First-principles data

tetrataenite (NiFe), (110) slab, 3.5 Å film; PET-OMat-S (machine-learned potential); surface energy σ: 2.45 J/m2
TiMo₂Co₂Si₃ (#63); DFT-PBEsol (remark: doubtful: it includes the strain energy of another functional's geometry); excess enthalpy over a mechanical mixture of Cmcm Ti₃Co₂Si₃ and Cmcm Mo₃Co₂Si₃: -57.62 meV/atom
Rb2LiRhCl6 (P-3m1); PET-MAD-S 1.6 (machine-learned potential); heat of formation: -1.74 eV/atom
iron (#139), substitutional manganese (Mn_Fe), 1 in 32; DFT-PBE; lattice constant a: 2.425 Å; lattice parameter c: 3.663 Å; mean dopant–neighbour distance over the 12 closest atoms: 2.486 Å; per-atom volume change ΔV/V0: -0.066 %
Zr2InC MAX phase (P63/mmc); DFT-r2SCAN; electronic DOS in a window of about ±0.4 eV centered on the Fermi energy: 0.297 states/eV per atom
InGa5P3As3 (Cm); PET-OMAD-S (machine-learned potential); bulk modulus K: 68 GPa
silver chloride (#71), under +3% of biaxial strain in the (110) plane; DFT-PBE; calculated maximum gap around the Fermi energy: 0.740 eV; calculated HOMO-LUMO gap: 0.740 eV; vs experiment: unstrained AgCl (rock-salt, Fm-3m): band gap 3.3 eV (indirect)
thenardite (sodium sulfate) (#70), vanadium at the sulfur position, 25% V; DFT-PBE; total spin moment ms of the cell: 1 μB; largest atomic spin magnetic moment: 0.214 μB
alpha-alumina (#167), (0001) slab, 10.8 Å film; DFT-r2SCAN (remark: doubtful: it includes the strain energy of another functional's geometry); surface energy σ: 1.88 J/m2; vs experiment: Al2O3 (R-3c): mean surface energy 1 J/m² (from equilibrium with liquid nickel, sessile drop)
Ru₂Al₃ (#139), tin at the aluminum position (Sn_Al) (next to 6 Al and 8 Ru), 1 in 15; DFT-PBE; substitution energy: 1.20 eV
Bi₂Te₂Se (#166), freestanding sheet, 2 layers; DFT (LDA); calculated direct gap Eg,dir: 0.499 eV; vs experiment: bulk Bi2Te2Se (kawazulite, rhombohedral tetradymite-type, R-3m): band gap 0.3 eV (single crystal, 295 K, infrared reflectance with Kramers-Kronig analysis)
ZrTi₂N₃ (#164), neutral missing zirconium atom (V_Zr), 24-atom cell, from the pure elements; PET-OMat-S (machine-learned potential); E_form: 2.72 eV
InGa3S4, sheet; DFT (LDA); calculated electronic band gap: 1.96 eV
Hf₄Ni₄SiGe₃ (#215); MACE-MPA-0 (machine-learned potential); VRH shear modulus G: 75.29 GPa; polycrystalline Young's modulus (Hill): 194.1 GPa; highest Γ-point phonon frequency of the simulation cell: 310.3 cm^-1; excess enthalpy over a mechanical mixture of F-43m HfNiSi and F-43m HfNiGe: 1.193 meV/atom
ZrVTe₃S₅ (#1); DFT-PBE (remark: doubtful: this method may have relaxed the cell to another structure than the given one); electronic DOS in a window of about ±0.4 eV centered on the Fermi energy: 0.316 states/eV per atom; excess enthalpy over a mechanical mixture of P422 ZrVTe₈ and P422 ZrVS₈: -4.705 meV/atom
NbSSe (#186), freestanding sheet, 4 layers; DFT-PBE (remark: doubtful); work function: 5.61 eV